First-principles data

Sr2MnPt3Sb4 (space group P-4m2)
functional: r²SCAN
volume per atom: 23.6 Å3/atom

ordered SrAu2Ge1.5Si0.5 (space group P-4m2)
functional: r²SCAN
volume per atom: 21.1 Å3/atom

LaClF2 (space group Cmcm)
functional: r²SCAN
volume per atom: 18.6 Å3/atom

Fr5RbH6 (space group C2/m)
functional: r²SCAN+rVV10
volume per atom: 31.7 Å3/atom

NaAsF4 (space group P2_1/c)
functional: r²SCAN+rVV10
volume per atom: 14.6 Å3/atom

Ca2Au3AlGe4 (space group P-4m2)
functional: r²SCAN
volume per atom: 20.1 Å3/atom

KBrCl3 (space group P1)
functional: r²SCAN+rVV10
volume per atom: 29.5 Å3/atom

CaZnSbH (space group P3m1)
functional: r²SCAN
volume per atom: 19.6 Å3/atom

Ta6VFe5 (space group Cmmm)
functional: r²SCAN
volume per atom: 14.6 Å3/atom

NbVCo (space group Imma)
functional: r²SCAN
volume per atom: 13.8 Å3/atom

Ca2PdGa6 (space group P-3m1)
functional: r²SCAN
volume per atom: 19.0 Å3/atom

AuSb2 (space group Pnnm)
functional: r²SCAN+rVV10
volume per atom: 26.1 Å3/atom
measured: AuSb2 (Fm-3m): volume 24.57 Å³/atom (diffraction)

K3Y2SbTe6 (space group C2/m)
functional: r²SCAN+rVV10
volume per atom: 35.1 Å3/atom

Cd2ClF3 (space group Cmcm)
functional: r²SCAN
volume per atom: 17.2 Å3/atom

GdHICl (space group P-3m1)
functional: r²SCAN+rVV10
volume per atom: 23.4 Å3/atom

CuInTe2 (space group R3m)
functional: r²SCAN+rVV10
volume per atom: 29.7 Å3/atom
measured: CuInTe2 (I-42d): volume 29.33 Å³/atom (diffraction)

Zr2RhPt (space group Amm2)
functional: r²SCAN
volume per atom: 18.6 Å3/atom

BaCo4Sb12 (space group Im-3)
functional: r²SCAN
volume per atom: 23.0 Å3/atom

NiCo4VS8 (space group R3m)
functional: r²SCAN
volume per atom: 15.0 Å3/atom

BaFe2Ga3 (space group Cmcm)
functional: r²SCAN
volume per atom: 19.1 Å3/atom

CaBiGaO5 (space group C2/c)
functional: r²SCAN
volume per atom: 13.7 Å3/atom

Ba14SrIr (space group Imm2)
functional: r²SCAN
volume per atom: 60.5 Å3/atom

Ba5P2O2 (space group Fmmm)
functional: r²SCAN+rVV10
volume per atom: 30.9 Å3/atom

SrCaCdO2Cl2 (space group Cm)
functional: r²SCAN
volume per atom: 20.8 Å3/atom

SiO2 (space group P1)
functional: r²SCAN
volume per atom: 14.8 Å3/atom
measured: SiO2 (P3121): volume 12.58 Å³/atom (diffraction)

C18H14CuN8 (space group P-1)
functional: r²SCAN+rVV10
volume per atom: 10.6 Å3/atom
measured: volume 11.55 Å³/atom (293 K, diffraction)

CaRh2Sn (space group P4/mmm)
functional: r²SCAN
volume per atom: 17.4 Å3/atom

SrCrCoP2 (space group I-4m2)
functional: r²SCAN
volume per atom: 17.6 Å3/atom

Fe3Co (space group P21/m)
functional: r²SCAN
volume per atom: 11.5 Å3/atom

Eu3BiO7 (space group P-1)
functional: r²SCAN
volume per atom: 14.5 Å3/atom

Cs2UNp2Se6 (space group C2/m)
functional: r²SCAN+rVV10
volume per atom: 36.1 Å3/atom

Cs3Na2PuBr9 (space group P-3m1)
functional: r²SCAN+rVV10
volume per atom: 35.9 Å3/atom